Calculated properties

r2SCAN run on In4AlGaAs4Sb2 (space group C2/m) finished: volume per atom = 23.2 Å³/atom
PBEsol run on MgBeSe2 (space group Cm) finished: volume per atom = 21.1 Å³/atom
BLYP run on D019 WIr3 (space group P63/mmc) finished: volume per atom = 15.5 Å³/atom; vs measured: volume = 14.35 Å³/atom (diffraction)
r2SCAN run on MgHgS2 (space group Pmc21) finished: volume per atom = 24.3 Å³/atom
PBEsol run on orthorhombic W2Pt3Pd (space group Pmm2) finished: volume per atom = 14.9 Å³/atom
r2SCAN run on orthorhombic PtSbSe (space group Pmn21) finished: volume per atom = 22.6 Å³/atom
MACE-MPA-0 (machine-learned potential) run on hexagonal Y2ScGa6 (space group P6/mmm) finished: volume per atom = 20.2 Å³/atom
MACE-MPA-0 (machine-learned potential) run on Zr2Te3Se (space group Cm) finished: volume per atom = 25.6 Å³/atom